Computed values

tetragonal Ba₂AgCu (P4/mmm, No. 123) by DFT-PBEsol (remark: without LO-TO splitting) → highest optical phonon frequency at Γ 99 cm^-1
orthorhombic Cu₃BiS₂Te₂ (Cmm2, No. 35) by PET-OMat-S (machine-learned potential) (remark: without LO-TO splitting) → highest optical phonon frequency at Γ 313 cm^-1
trigonal SrOsIrSe₆ (P312, No. 149) by PET-OMat-S (machine-learned potential) (remark: doubtful: it relaxed to a cell whose proportions differ from the given one's by over 8%; without LO-TO splitting) → highest optical phonon frequency at Γ 225 cm^-1
cubic Rb₂LiInF₆ (Fm3̄m, No. 225) by N12 (remark: without LO-TO splitting) → highest optical phonon frequency at Γ 488 cm^-1
wurtzite BP (P6₃mc, No. 186), uniaxially strained by +0.8% along [0001] by DFT-PBEsol (remark: without LO-TO splitting) → highest optical phonon frequency at Γ 805 cm^-1 [experiment: unstrained BP (zinc blende, F-43m): highest zone-centre phonon = 794 cm⁻¹ (300 K, Raman scattering)]
YRuO3 (Pnma), +2.4% biaxial strain in the (010) plane by DFT (r2SCAN) (remark: without LO-TO splitting) → highest optical phonon frequency at Γ 625 cm^-1
Ca2GeI6 (R-3m) by rVV10 (remark: without LO-TO splitting) → highest optical phonon frequency at Γ 229 cm^-1
hexagonal Pt₂AsTe (P6̄m2, No. 187) by HISS (remark: without LO-TO splitting) → highest optical phonon frequency at Γ 167 cm^-1
monoclinic Ca₂CrN₂ (C2/m, No. 12) by DFT-PBEsol (remark: without LO-TO splitting) → highest optical phonon frequency at Γ 764 cm^-1
rhombohedral K₄ZnSb₂ (R3̄m, No. 166) by DFT-PBEsol (remark: without LO-TO splitting) → highest optical phonon frequency at Γ 282 cm^-1
Pd2PtSn (P4/mmm), -4.5% biaxial strain in the (001) plane by DFT-PBEsol (remark: without LO-TO splitting) → highest optical phonon frequency at Γ 239 cm^-1
tetragonal CuAg₂In (I4/mmm, No. 139) by PET-MAD-S 1.6 (machine-learned potential) (remark: without LO-TO splitting) → highest optical phonon frequency at Γ 161 cm^-1